Calculated properties

HSE predicts that ordered Sr0.2Ca0.8Ag (P4/mmm) (+1% biaxial strain in (001), no Poisson relaxation) (remark: doubtful) has a N(E) within ~0.2 eV of E_F of 0.613 states/eV per atom. HSE predicts that Cu4Sn2SeSTe4 (Cm) (on the lattice of Cu4Ge2SeSTe4) has a N(E) within ~0.4 eV of E_F of 0.083 states/eV per atom. MS-B86bl predicts that In2FeCo9N3 (P-3m1) has a calculated E_gap of 0.00 eV. BEEF-vdW predicts that YTlSeTe (P-6m2) has a ΔH_f of -1.24 eV per atom. vdW-DF-cx predicts that Mg6Zn4CdSi (Cmmm) (remark: doubtful) has a N(E) within ~0.4 eV of E_F of 0.313 states/eV per atom. LDA gives AlO (Imm2) (-1% biaxial strain in the (010) plane) a calculated E_g^dir of 2.351 eV. r2SCAN+D3(BJ) gives Si2C3 (Imma) (+2.4% biaxial strain in the (010) plane) a volume per atom of 11.4 A^3/atom. SG4 gives Zr2IrPd3Si4 (P-4m2) (at the lattice parameters of Zr2IrNi3Si4) a calculated E_gap of 0.00 eV. When SrMnBi2 (I4/mmm) at ambient pressure is measured, the volume is 30.32 Å³/atom (diffraction). SevenNet-l3i5 (machine-learned potential) gives SrMnBi2 (I-4m2) (under 1.5 GPa pressure) a volume per atom of 29.2 A^3/atom. PET-OMAD-S (machine-learned potential) predicts that Mg3ZnSe2Te2 (Pmm2) has a volume per atom of 28.4 A^3/atom. LDA predicts that NaHg (Pm-3m) (under 4 GPa pressure) (remark: doubtful: it includes the strain energy of another functional's geometry) has an enthalpy relative to the Pmma phase of 24.63 meV per atom. r²SCAN predicts that C4Si (R3m) (uniaxially strained by +1.2% along [0001]) has a mean lateral strain ε_lat of -0.115 %. In experiments on Sr2IrO4 (I41/acd), the ordered moment is 0.3 μB (for Ir). r2SCAN+D3(BJ) gives Sr2IrO4 (I4/mmm) a spin polarization ratio near the Fermi energy of -47.38 % and a highest spin magnetic moment among all atomic sites of 0.474 Bohr magnetons. LDA gives Ge2Bi2S5 (P-3m1) (-1.2% biaxial strain in the (0001) plane) a calculated E_gap of 0.32 eV. PBEsol+D3(BJ) predicts that P (R-3m) (started as R-3m) has a N(E) within ~0.2 eV of E_F of 0.146 states/eV per atom. M05-2X predicts that GaBP2 (P-4m2) has a calculated E_g^dir of 3.665 eV.